Computed values

monoclinic CH7N7O4 [Pc] / r²SCAN+D4 / average volume per atom 9.0 Å³/atom; vs expt.: volume 9.59 Å³/atom (293 K, diffraction)
In3GaTe4 [Pmmm], -1.6% uniaxial strain along [010] / PET-OMAD-S (machine-learned potential) / average volume per atom 27.8 Å³/atom
Ti4NbW3Cu4 [Amm2] / r2SCAN / average volume per atom 14.8 Å³/atom
LaBi2 [Cmmm] / SevenNet-l3i5 (machine-learned potential) / average volume per atom 32.6 Å³/atom